Within DFT-r2SCAN, ordered Er₅BiPtSn₃.₅Ge₁.₅O₂₁ in No. 12 (remark: 4f moments left out) is found to have a magnetization M of 0.00 Bohr magnetons per atom.
Within DFT-HSE06, ZnGa₂SnN₄ in No. 7 is found to have a formation energy of -0.26 eV per atom.
AgScS₂ in No. 164 was studied in r2SCAN+rVV10, where its volumetric mass density equals 4.75 g/cm^3, its decomposition energy ΔEd (compound minus competing phases) equals -15 meV per atom and its E_coh equals 4.82 eV per atom.
Within Boltzmann equation in the hybrid HSE06, lithium beryllium silicate in No. 7 (temperature: 300) is found to have an average lattice thermal conductivity at 300 K from the Boltzmann transport equation (HSE06) of 24.63 W/mK, a HSE06 Boltzmann-transport lattice thermal conductivity κl along the poorest-conducting direction at 300 K of 22.86 W/mK, a ratio of largest to smallest principal lattice thermal conductivity at 300 K from the phonon Boltzmann equation at the HSE06 level of 1.15, a mean relative phonon linewidth at 300 K (BTE, HSE06) of 0.73 % and a proportion of lattice thermal conductivity due to interband phonon tunnelling at 300 K (Boltzmann transport, HSE06) of 1.82 %.
Within r2SCAN+D4, AsP in No. 36 is found to have a magnetization M of 0.00 Bohr magnetons per atom.
Within DFT-r2SCAN, a (21̄1̄3)-oriented surface of Y₆Sc₇Te₁₄ in No. 148 is found to have a surface energy σ of 0.44 J/m2.
Within r2SCAN+rVV10, Ba₇O₆ in No. 164 is found to have a formation energy of -2.59 eV per atom.
Within DFT-r2SCAN, a (1 1 2)-oriented surface of lead(II) chromate in No. 88 (nonmagnetic calculation) is found to have a surface energy σ of 0.35 J/m2.
Within r2SCAN+rVV10, PbSn2Po2Te in I4/mmm is found to have a G of 27 GPa and a Young's modulus of 68 GPa.
Within an optimally tuned hybrid, Nd₂PdPtO₅ in No. 84 (remark: 4f levels left out) is found to have a calculated Eg of 2.96 eV.
Experiment gives WSeS (alloy, P63/mmc) an optical gap of 1.77 eV (1 layer, micro-photoluminescence peak). Within DFT-HSE06, tungsten sulfide selenide in No. 157 is found to have a calculated minimum direct band gap of 1.36 eV.
K₃Na₂AlGe₂S₈ in No. 2 was studied in DFT-r2SCAN, where its cell volume per atom equals 26.3 Å^3/atom.